First-principles data

## GeSb2Se2Te2 (R3m)
rev-vdW-DF2 results
V/N: 28.5 Å³/atom

## orthorhombic yttrium scandium indium nitride Y2ScIn2N5 (Immm)
PBE results
V/N: 13.4 Å³/atom

## trigonal WSiC2 (P3m1)
PBEsol results
V/N: 11.5 Å³/atom

## tetragonal cerium hafnium oxide CeHfO4 (P4/mmm)
r2SCAN results
V/N: 12.0 Å³/atom

## monoclinic ordered Sn0.5Ge0.5S2 (P2/m)
optB88-vdW results
V/N: 21.8 Å³/atom

## rhombohedral TiSiC2 (R3m)
PET-MAD-S 1.6+D3(BJ) (machine-learned potential) results
V/N: 11.5 Å³/atom

## tetragonal ordered Cd0.5Hg0.5Se (P-4m2)
PBE results
V/N: 30.3 Å³/atom

## YAlO3 (R-3c)
BLYP results
V/N: 10.8 Å³/atom
observed: YAlO3 (P63/mmc): volume 12.34 Å³/atom (diffraction)

## cubic Ga4PN3 (P-43m)
PET-OMAD-S (machine-learned potential) results
V/N: 13.3 Å³/atom

## tetragonal barium palladium arsenide BaPd2As2 (P4/mmm)
SevenNet-0 (machine-learned potential) results
V/N: 22.5 Å³/atom

## rocksalt InN (Fm-3m)
PW91 results
V/N: 13.3 Å³/atom
observed: InN (P63mc): volume 15.39 Å³/atom (diffraction)

## orthorhombic nickel gallium antimonide Ni2GaSb (Pmn2_1)
PBE results
V/N: 15.8 Å³/atom

## LaY5Nb2O14 (C2/m)
SevenNet-0+D3(BJ) (machine-learned potential) results
V/N: 13.4 Å³/atom

## tetragonal SiO2 (I4_1/amd)
SevenNet-l3i5 (machine-learned potential) results
V/N: 8.8 Å³/atom
observed: SiO2 (P3121): volume 12.56 Å³/atom (diffraction)

## In3AlO6 (Cm)
PBEsol results
V/N: 12.1 Å³/atom

## cubic ordered AlSb0.25As0.75 (P-43m)
PET-OMat-S+D3(BJ) (machine-learned potential) results
V/N: 24.3 Å³/atom

## cubic copper magnesium phosphide Cu3Mg3P4 (P-43m)
PBEsol results
V/N: 17.5 Å³/atom

## monoclinic Ca4CTeI2 (C2/m)
PBE results
V/N: 30.1 Å³/atom

## CuAu-ordered In0.5Ga0.5Sb
LDA results
V/N: 30.7 Å³/atom

## TiSiGe (F222)
MACE-MPA-0 (machine-learned potential) results
V/N: 15.1 Å³/atom

## cubic ordered Mg0.75Zn0.25O (P-43m)
PBE results
V/N: 12.2 Å³/atom

## orthorhombic ordered Hf0.25Zr0.75O2 (Amm2)
PET-MAD-S 1.6 (machine-learned potential) results
V/N: 11.3 Å³/atom

## rhombohedral WSTe (R3m)
LDA results
V/N: 20.2 Å³/atom

## tetragonal cerium oxide CeO2 (I4_1/amd)
LDA results
V/N: 17.3 Å³/atom
observed: CeO2 (Fm-3m): volume 13.18 Å³/atom (298 K, diffraction)